Computed values

GGA-PBE gives α-CsHF2 a mean atomic volume of 19 Å³/atom.

GGA-PBEsol predicts that TiWTaAl [#216] has a calculated density of 11.43 g/cm3, a ⟨dNN⟩ of 2.748 Å, an a-axis lattice constant of 6.346 Å and an average of the 8 shortest interatomic distances from the Ta site of 2.748 Å.

AM05 predicts that ordered W0.75Mo0.25 [#123] (remark: doubtful) has an average Fermi velocity of 6.237 10⁵ m/s.

GGA-PBEsol gives rock-salt CdO (+1.5% biaxial strain in the (111) plane) an E_strain of 3.504 meV atom⁻¹ and an average in-plane stress (σxx + σyy)/2 (tensile > 0) of 2.859 GPa.

Experiment gives unstrained AlSb (F-43m) a volume of 28.86 Å³/atom (diffraction). PBE+SOC predicts that AlSb (+4.5% biaxial strain in the (001) plane) has a mean atomic volume of 32 Å³/atom.

Experimentally, unstrained InP (F-43m) has a hole mass of 0.4 m_e (298 K), a shear modulus of 33 GPa and a Young's modulus of 89 GPa. GGA-PBEsol gives InP (-2.4% uniaxial strain along [111]) an orientationally averaged effective hole mass (harmonic average) of 0.120 mₑ, a G_VRH of 31.93 GPa, a VRH-averaged elastic modulus E of 83.18 GPa, an E_strain of 4.865 meV atom⁻¹ and an axial stress under uniaxial loading (tensile positive) of -2.526 GPa.

GGA-PBEsol predicts that rock-salt CsH has a G_VRH of 7.50 GPa, a VRH-averaged elastic modulus E of 18.02 GPa, an elastic tensor component C11 of 26.29 GPa, an elastic tensor component C12 of 1.96 GPa and an elastic tensor component C44 of 5.36 GPa.

LDA predicts that MgPdBi [#216] has a mean atomic volume of 22 Å³/atom.